Ti3Sn3N8 in P-6 | PBE | G_Hill 31.29 GPa | polycrystalline Young's modulus (Hill) 86.54 GPa | c11 147.6 GPa | c12 111.1 GPa | c13 87.14 GPa
SnTe in R-3m, on the lattice of GeTe | vdW-DF-cx | G_Hill 33.24 GPa | polycrystalline Young's modulus (Hill) 88.14 GPa | Poisson's ratio ν_H in the Hill approximation 0.326 | aggregate compressional wave velocity V_P 4.180 km/s | polycrystalline transverse sound velocity 2.124 km/s | θ_D^el 234.1 K; vs observed: unstrained SnTe (Fm-3m): shear modulus = 20.8 GPa (isotropic average of measured elastic constants), Young's modulus = 51.2 GPa (ultrasonic pulse echo), Poisson's ratio = 0.3 (ultrasonic pulse echo), longitudinal speed of sound = 3.23 km/s (298 K), transverse speed of sound = 1750 m/s (ultrasonic pulse echo); unstrained SnTe (rock salt, Fm-3m): Debye temperature = 150 K (300 K)
CaBe3O4 in I-42m | PBE | G_Hill 56.60 GPa | polycrystalline Young's modulus (Hill) 150.3 GPa | c11 267.6 GPa | c12 118.4 GPa | c13 131.0 GPa
cubic CdTe | SevenNet-l3i5 (machine-learned potential) | G_Hill 11.60 GPa | polycrystalline Young's modulus (Hill) 31.39 GPa | c11 44.73 GPa | c12 31.14 GPa | c44 16.59 GPa; vs observed: shear modulus = 14 GPa (polycrystal, 298 K), Young's modulus = 37 GPa (zincblende), C11 = 53.3 GPa (zinc blende), C12 = 36.5 GPa (zinc blende), C44 = 19.94 GPa (zincblende, 298 K)
MgO in F-43m, on the lattice of ZnO | SevenNet-0 (machine-learned potential) | G_Hill 45.77 GPa | polycrystalline Young's modulus (Hill) 120.2 GPa | c11 137.3 GPa | c12 92.21 GPa | c44 73.26 GPa; vs observed: unstrained MgO (Fm-3m): Young's modulus = 332 GPa (Kodak Irtran 5); unstrained MgO (periclase, Fm-3m): shear modulus = 129.4 GPa (298 K, Voigt-Reuss-Hill average)
Ge2Al2S5 in P-3m1 | LDA | G_Hill 22.08 GPa | polycrystalline Young's modulus (Hill) 57.92 GPa | c11 113.4 GPa | c12 58.70 GPa | c13 23.71 GPa | c33 60.55 GPa
ordered Si0.5Ge0.5 in R-3m | MACE-MPA-0 (machine-learned potential) | G_Hill 47.05 GPa | polycrystalline Young's modulus (Hill) 117.6 GPa | c11 148.9 GPa | c12 48.33 GPa | c13 36.57 GPa | c33 165.4 GPa
NbSiC2 in P6_3mc | PET-OMAD-S (machine-learned potential) | G_Hill 77.12 GPa | polycrystalline Young's modulus (Hill) 204.4 GPa | c11 324.2 GPa | c12 107.6 GPa | c13 136.8 GPa | c33 350.5 GPa
ordered LiTa0.5Nb0.5O3 in R-3 | SevenNet-l3i5 (machine-learned potential) | G_Hill 85.05 GPa | polycrystalline Young's modulus (Hill) 211.6 GPa | c11 244.7 GPa | c12 58.93 GPa | c13 97.70 GPa | c33 244.4 GPa
Hg6S5Te in P3m1 | MACE-MPA-0 (machine-learned potential) | G_Hill 13.39 GPa | polycrystalline Young's modulus (Hill) 36.43 GPa | c11 60.81 GPa | c12 35.36 GPa | c13 31.27 GPa | c33 72.94 GPa
ordered CuIn0.5Al0.5O2 in P-3m1 | PBEsol | G_Hill 47.97 GPa | polycrystalline Young's modulus (Hill) 130.2 GPa | c11 199.3 GPa | c12 85.74 GPa | c44 24.11 GPa
Co3NiRu2Ta2 in C2/m | MACE-MPA-0 (machine-learned potential) | G_Hill 107.3 GPa | polycrystalline Young's modulus (Hill) 281.0 GPa
Fe4MnTi in P-6m2 | MACE-MPA-0 (machine-learned potential) | G_Hill 81.26 GPa | polycrystalline Young's modulus (Hill) 198.4 GPa | c11 237.8 GPa | c12 73.22 GPa | c13 51.62 GPa | c33 238.4 GPa
Hg2GeSe4 in Aem2 | PET-OMAD-S (machine-learned potential) | G_Hill 14.23 GPa | polycrystalline Young's modulus (Hill) 37.34 GPa | ω_max(Γ) of the simulation cell 265.5 cm-1 | total energy with respect to the I-4-ordered phase 51.78 meV per atom | Poisson's ratio ν_H in the Hill approximation 0.312 | aggregate compressional wave velocity V_P 2.691 km/s
NiCoRuSi6 in P3m1 | PET-OMat-S (machine-learned potential) | G_Hill 39.75 GPa | polycrystalline Young's modulus (Hill) 109.7 GPa | c11 194.2 GPa | c12 116.9 GPa | c13 130.9 GPa | c33 221.7 GPa
NaSbO3 in Pm-3m | r2SCAN | G_Hill 120.5 GPa | polycrystalline Young's modulus (Hill) 295.9 GPa | c11 410.9 GPa | c12 66.29 GPa | c44 94.54 GPa
NbWSi4 in Amm2 | PET-OMat-S (machine-learned potential) | G_Hill 72.62 GPa | polycrystalline Young's modulus (Hill) 191.0 GPa | Poisson's ratio ν_H in the Hill approximation 0.315 | aggregate compressional wave velocity V_P 6.009 km/s | polycrystalline transverse sound velocity 3.123 km/s | θ_D^el 427.1 K
NbP in I4_1md | PBE+D3(BJ)-ATM | G_Hill 109.8 GPa | polycrystalline Young's modulus (Hill) 278.5 GPa | c11 345.6 GPa | c12 170.8 GPa | c13 129.9 GPa | c33 274.3 GPa; vs observed: C11 = 350 GPa (tetragonal non-centrosymmetric, single crystal, 77 K, ultrasound pulse-echo), C33 = 270 GPa (tetragonal non-centrosymmetric, single crystal, 77 K, ultrasound pulse-echo)
Al6Cu2Rh in P2/m | PET-OMAD-S (machine-learned potential) | G_Hill 53.04 GPa | polycrystalline Young's modulus (Hill) 136.5 GPa | Poisson's ratio ν_H in the Hill approximation 0.286 | aggregate compressional wave velocity V_P 6.277 km/s | polycrystalline transverse sound velocity 3.434 km/s | θ_D^el 451.7 K
Nb2Ta2TiN5 in R3m | PET-OMat-S (machine-learned potential) | G_Hill 83.71 GPa | polycrystalline Young's modulus (Hill) 228.0 GPa | c11 382.3 GPa | c12 164.5 GPa | c13 265.8 GPa | c33 336.0 GPa
InGaNAs in R3m | MACE-MPA-0 (machine-learned potential) | G_Hill 28.93 GPa | polycrystalline Young's modulus (Hill) 76.68 GPa | c11 129.8 GPa | c12 52.89 GPa | c13 42.12 GPa | c33 125.7 GPa
ordered Sn0.25Ge0.375Si0.375 in Cm | PET-MAD-S 1.6 (machine-learned potential) | G_Hill 36.58 GPa | polycrystalline Young's modulus (Hill) 92.11 GPa | Poisson's ratio ν_H in the Hill approximation 0.259 | empirical Vickers hardness estimate 5.524 GPa | aggregate compressional wave velocity V_P 4.969 km/s | polycrystalline transverse sound velocity 2.834 km/s
Na2BiNbO6 in R3 | PBEsol | G_Hill 66.92 GPa | polycrystalline Young's modulus (Hill) 170.6 GPa | c11 230.2 GPa | c12 70.21 GPa | c13 88.52 GPa
Mn3CdSe4 in P3m1 | MACE-MPA-0 (machine-learned potential) | G_Hill 13.39 GPa | polycrystalline Young's modulus (Hill) 36.32 GPa | c11 64.48 GPa | c12 37.00 GPa | c13 30.17 GPa | c33 57.33 GPa
InGa2P3 in P3m1 | GFN1-xTB (tight binding) | G_Hill 34.85 GPa | polycrystalline Young's modulus (Hill) 89.87 GPa | c11 120.4 GPa | c12 46.55 GPa | c13 42.01 GPa | c33 138.7 GPa
ordered Cd0.5Zn0.5S in P3m1 | PBEsol | G_Hill 22.97 GPa | polycrystalline Young's modulus (Hill) 61.88 GPa | c11 95.64 GPa | c12 51.44 GPa | c13 46.99 GPa
AlGa2As3 in Imm2 | PBE | G_Hill 40.32 GPa | polycrystalline Young's modulus (Hill) 99.72 GPa
MoNbN2 in P-3m1 | PET-OMat-S (machine-learned potential) | G_Hill 192.4 GPa | polycrystalline Young's modulus (Hill) 480.8 GPa | c11 491.0 GPa | c12 201.8 GPa | c13 205.1 GPa | c33 712.1 GPa
WMnHf in Imma | SevenNet-0 (machine-learned potential) | G_Hill 37.66 GPa | polycrystalline Young's modulus (Hill) 105.0 GPa
rutile (TiO2) | PBE | G_Hill 109.2 GPa | polycrystalline Young's modulus (Hill) 278.9 GPa | c11 258.7 GPa | c12 169.7 GPa | c13 148.7 GPa; vs observed: shear modulus = 115 GPa (rutile), Young's modulus = 283 GPa (rutile, ceramic), C11 = 270 GPa (rutile, single crystal), C12 = 180.8 GPa (rutile, single crystal), C13 = 150 GPa (rutile)
Bi2TiCd in R3m | PET-OMAD-S (machine-learned potential) | G_Hill 7.13 GPa | polycrystalline Young's modulus (Hill) 20.31 GPa | c11 59.05 GPa | c12 51.57 GPa | c13 33.77 GPa | c33 50.32 GPa
R8 Si | PBE | G_Hill 62.59 GPa | polycrystalline Young's modulus (Hill) 149.1 GPa | ΔE vs. the cubic diamond phase 159.8 meV per atom | Poisson's ratio ν_H in the Hill approximation 0.191 | empirical Vickers hardness estimate 9.451 GPa | aggregate compressional wave velocity V_P 7.997 km/s; vs observed: Si (Fd-3m): shear modulus = 66.7 GPa (298 K, Voigt-Reuss-Hill average), Poisson's ratio = 0.23 (substrate), Vickers hardness = 11.7 GPa (175 g load), longitudinal speed of sound = 9.05 km/s; Si (diamond, Fd-3m): Young's modulus = 160 GPa